First-principles data

ScNbO4 (C2/m) / PET-OMAD-S (machine-learned potential) / Hill shear modulus: 49.72 GPa / Young's modulus (Voigt–Reuss–Hill average): 134.9 GPa / relative energy vs. the P2/c polymorph: 13.63 meV atom⁻¹ / Poisson's ratio (Voigt–Reuss–Hill average): 0.356 / longitudinal wave speed cL in a polycrystal: 7.361 km s⁻¹ / polycrystalline transverse sound velocity: 3.479 km s⁻¹
ordered W0.5Mo0.5S1.75Se0.25 (P3m1, no. 156), -0.75% biaxial strain parallel to (0001) / SCAN0 / theoretical smallest valence-to-conduction band gap at the same k-point: 2.751 eV
Zr6CoIn2 (P-62m) / r2SCAN / heat of formation: -0.3 eV per atom
In4PAsSb2 (Pmm2), at 1.5 GPa / r2SCANh / theoretical smallest valence-to-conduction band gap at the same k-point: 0.628 eV
tetragonal BaO2, [001] axis strained uniaxially by -0.75% / r2SCAN+D3(BJ)-ATM (remark: without LO-TO splitting) / highest Γ-point phonon frequency: 917 cm-1 [experiment: unstrained BaO2 (I4/mmm): highest zone-centre phonon = 843 cm⁻¹ (powder, Raman)]
BI3 (P6_3/m, no. 176), P = 6 GPa / r2SCAN+D4 / atomic volume: 29 Å3/atom [experiment: BI3 (P63/m) at ambient pressure: volume = 38.96 Å³/atom (diffraction)]
ordered In0.5Al0.5As0.25Sb0.75 (P3m1, no. 156) / rev-vdW-DF2 (remark: doubtful: it includes the strain energy of another functional's geometry) / heat of formation: -0.1 eV per atom
ordered InBr0.5Cl0.5 (Pm, no. 6) / TM / theoretical band-gap energy: 0.8 eV